Simulation summary

NiCo7Fe2 (space group P3m1, No. 156) | DFT (PBE) | lattice constant a 2.492 Å | lattice constant c 20.50 Å | density 8.779 g/cm³ | mean distance to the nearest neighbour 2.469 Å
Al8Cu4AgIr3 (space group Cm, No. 8) | DFT (PBE) | lattice constant a 17.31 Å | lattice constant b 4.217 Å | lattice constant c 7.279 Å | density 7.899 g/cm³ | mean distance to the nearest neighbour 2.505 Å | β of the conventional cell 114.0 °
strontium zinc tungstate (space group P21/c, No. 14), +1.5% [010] uniaxial strain | DFT (PBEsol) | lattice constant a 5.596 Å | lattice constant b 5.691 Å | lattice constant c 9.648 Å | density 6.902 g/cm³ | mean distance to the nearest neighbour 2.058 Å | shortest distance from W to its first shell of neighbours 1.924 Å; vs lab value: Sr2ZnWO6 (P21/c): a = 5.632 Å (powder XRD, on the paper's own axes)
CoNb3S6 (space group P6322), +3% biaxial strain in the (0001) plane | DFT (PBEsol) | lattice constant a 5.853 Å | lattice constant c 11.24 Å | density 5.279 g/cm³ | mean distance to the nearest neighbour 2.355 Å | shortest distance from S to its first shell of neighbours 2.304 Å | longest distance from S to its first shell of neighbours 2.489 Å; vs lab value: unstrained CoNb3S6 (P6322): density 5.14 g/cm³ (X-ray); unstrained CoNb3S6 (ordered 2s-NbS2 superstructure, P6322): a = 5.768, c = 11.886 Å (X-ray powder diffraction)
elemental bismuth-IV, biaxial ε_∥ = -0.5%, (100) plane | DFT (PBEsol) | lattice constant a 11.41 Å | lattice constant b 6.630 Å | lattice constant c 6.500 Å | density 11.29 g/cm³ | mean distance to the nearest neighbour 3.290 Å | shortest distance from Bi to its first shell of neighbours 3.245 Å; vs lab value: Bi (Cmce): a = 4.53, c = 4.87 Å (film, 1 layer, 295 K, STM, on the paper's own axes); unstrained Bi (native bismuth, R-3m): density 9.8 g/cm³
AlIn2P3 (space group P3m1, No. 156) | DFT (PBE) | lattice constant a 4.101 Å | lattice constant c 10.06 Å | density 3.960 g/cm³ | mean distance to the nearest neighbour 2.473 Å
NiCoMn2 (space group Pmmm, No. 47), biaxial ε_∥ = -0.5%, (001) plane | DFT (PBEsol) | lattice constant a 2.440 Å | lattice constant b 3.494 Å | lattice constant c 4.923 Å | density 8.998 g/cm³ | mean distance to the nearest neighbour 2.431 Å | shortest distance from Ni to its first shell of neighbours 2.440 Å
HfC (space group P63mc) | DFT (PBE) | lattice constant a 3.664 Å | lattice constant c 10.82 Å | density 10.06 g/cm³ | mean distance to the nearest neighbour 2.160 Å | shortest distance from C to its first shell of neighbours 2.137 Å | longest distance from C to its first shell of neighbours 2.205 Å; vs lab value: HfC (cubic, Fm-3m): density 12.7 g/cm³
W2SeO9 (space group P4/mmm, No. 123) | DFT (PBE) | lattice constant a 3.809 Å | lattice constant c 11.32 Å | density 5.971 g/cm³ | mean distance to the nearest neighbour 1.890 Å | shortest distance from W to its first shell of neighbours 1.898 Å | longest distance from W to its first shell of neighbours 1.919 Å
alpha-cristobalite-like carbon dioxide (space group P41212, No. 92) | DFT-LDA | lattice constant a 3.979 Å | lattice constant c 5.508 Å | density 3.353 g/cm³ | mean distance to the nearest neighbour 1.363 Å | shortest distance from C to another atom 1.363 Å; vs lab value: CO2 (solid, Pa-3): density 1564 kg/m³, or 1.564 g/cm³ (194.25 K, solid at equilibrium with its vapour)
RuHfSr2O6 (space group C2/m, No. 12) | DFT (PBEsol) | lattice constant a 9.749 Å | lattice constant b 5.626 Å | lattice constant c 5.672 Å | density 7.215 g/cm³ | mean distance to the nearest neighbour 2.097 Å | β of the conventional cell 125.4 °
NbTaN2 (space group Pmmn, No. 59) | DFT (PBE) | lattice constant a 3.097 Å | lattice constant b 4.365 Å | lattice constant c 6.395 Å | density 11.60 g/cm³ | mean distance to the nearest neighbour 2.197 Å | shortest distance from Nb to its first shell of neighbours 2.198 Å